Computed values

crystal, symmetry, case, theory, remark, result, experiment
monoclinic TiSn2SSe5, #8, "Bi on the Sn site (Bi_Sn) (next to 1 S and 5 Se), 1-in-6 replacement", rev-vdW-DF2, -, density of states within about 0.4 eV of the Fermi level 0.320 states/eV per atom, -
trigonal Al3As2Sb, #156, "neutral antisite As on the Sb sublattice (As_Sb) (site 2 of 2), 36 atoms/cell", PBE, -, mean outward shift of the defect site's first shell of neighbours -0.148 Å; largest shift of a host atom 0.149 Å, -
Si2AsP, -, "neutral As vacancy defect (Vac_As) (site 3 of 3) in a sheet, 36 atoms/cell", PBE, doubtful, ionization potential 4.92 eV, -
Ga4Se3S, Imm2, "neutral Ga vacancy (site 1 of 4), 32-atom cell, from the pure elements", PBE+D3(BJ), -, formation energy 2.32 eV, -
indium mononitride, -, -, rSCAN, doubtful: the gap is so narrow that the bands may be crossed or inverted, calculated band gap 0.08 eV, band gap = 0.7 eV (approximate)
CaCu5-type LaCu5, -, "Sr on the La site (Sr_La), 1-in-6 replacement", PBE, -, density of states within about 0.4 eV of the Fermi level 0.576 states/eV per atom, -
monoclinic HfZrVTiO8, #6, -, MACE-MPA-0 (machine-learned potential), -, bulk modulus 88 GPa, -
tetragonal Ga2InPAs2, #119, "(100) surface, t_film = 4.0 Å", PET-OMAD-S (machine-learned potential), -, surface energy 0.55 J/m², -
CrSiTe3, R-3, -, r2SCAN+rVV10, -, net magnetic moment 0.60 μB per atom, "saturation moment per atom = 0.56 μB (single crystal, 2 K, vibrating sample magnetometry)"
hexagonal aluminium monoxycarbide, #187, "(11-20) surface, t_film = 3.5 Å", r2SCAN+rVV10, -, ionization potential 5.69 eV, -
orthorhombic MgZnSn4O10, #38, "N on the O site (N_O) (next to 3 Sn and 1 Zn), 5% N doping", r²SCAN, -, lattice constant a 10.28 Å; lattice constant b 3.962 Å; lattice constant c 10.34 Å; mean distance from the doped site to its 4 nearest neighbours 2.224 Å; change in volume per atom 0.649 %, -
trisilicon tetranitride, -, "(0001) thin film, thickness ≈ 7 Å, As substituted for the outermost N", PBEsol, -, ionization potential 5.17 eV, -
orthorhombic GeSiO4, #65, "(100) surface, t_film = 9.1 Å", HSE06@PBE, -, calculated band gap 4.47 eV, -
NaHfGa8, C2/m, -, PBEsol, -, calculated band gap 0.00 eV, -
GaS, R-3m, "sheet, 3 layers", vdW-DF, -, ionization potential 5.66 eV, GaS (P63/mmc): ionisation energy = 6.5 eV
trigonal magnesium germanium nitride, #156, biaxially strained by -2.25% in the ordered crystal's own (0001) plane, HSE06@PBE, -, calculated widest gap near the Fermi level 1.738 eV; calculated gap between filled and empty levels 1.738 eV, "MgGeN2 (Pna21): band gap = 4.28 eV (film, optical transmittance)"
Pt2Mo-type VNi2, -, "(001) surface, t_film = 7.5 Å", PBEsol, -, surface energy 3.06 J/m², -
monoclinic AlInGa6N8, #8, -, HSE06, -, calculated band gap 2.85 eV, -
RuSeTe, Pmn21, "(100) surface, 9.9 Å film", rSCAN, -, calculated smallest direct gap 0.247 eV, -
trigonal MgSn2Br6, #162, -, PET-OMAD-S (machine-learned potential), without LO-TO splitting, highest zone-center phonon frequency 204 cm⁻¹, -
ZrSnTe4, -, "neutral Sn vacancy defect (Vac_Sn) in a sheet, 36 atoms/cell", PBE, -, density of states within about 0.4 eV of the Fermi level 0.352 states/eV per atom, -
monoclinic MnFe2Co2, #12, "(001) surface, t_film = 8.9 Å", PBEsol, -, net magnetic moment 2.19 μB per atom, -
zinc-blende SiGe, F-43m, "neutral Ge vacancy, 32-atom cell", r²SCAN, -, largest spin moment on one atom 0.143 μB, -
hexagonal Al3GaPN3, #186, -, PBE, -, formation energy -0.86 eV per atom, -
TiSe, Pnma, "(001) surface, 6.3 Å film", r²SCAN, -, surface energy 0.85 J/m², -
HfZrN2, P-6m2, "neutral Hf vacancy, 36-atom cell, from the pure elements", PBEsol, -, formation energy 4.38 eV, -
monoclinic Y2LuScTa4O16, #5, -, MACE-MPA-0 (machine-learned potential), -, formation energy -3.39 eV per atom, -
hexagonal tungsten(IV) sulfide, #194, "ultrathin sheet, 1 layer thick", HSE06, -, calculated smallest direct gap 2.454 eV, "bulk WS2 (P63/mmc): smallest direct gap = 1.98 eV (300 K, A exciton transition energy, exciton binding not added)"
tetragonal copper monoxide, #131, "(101) surface, t_film = 10.1 Å", r2SCAN+D3(BJ), doubtful: it includes the strain energy of another functional's geometry, surface energy 1.05 J/m², -
tetragonal Cd2SSe, #115, "As on the S site (As_S), 1-in-8 replacement", r2SCAN+D3(BJ), -, calculated widest gap near the Fermi level 0.953 eV; calculated gap between filled and empty levels 0.000 eV, -
orthorhombic FeCoB, #46, "(010) surface, t_film = 7.5 Å", PBEsol, -, density of states within about 0.2 eV of the Fermi level 0.847 states/eV per atom; spin polarisation near the Fermi level -43.60 %; largest spin moment on one atom 2.567 μB, -
trigonal YScInN3, #156, -, PET-OMAD-S (machine-learned potential), -, elastic constant C44 80.12 GPa, -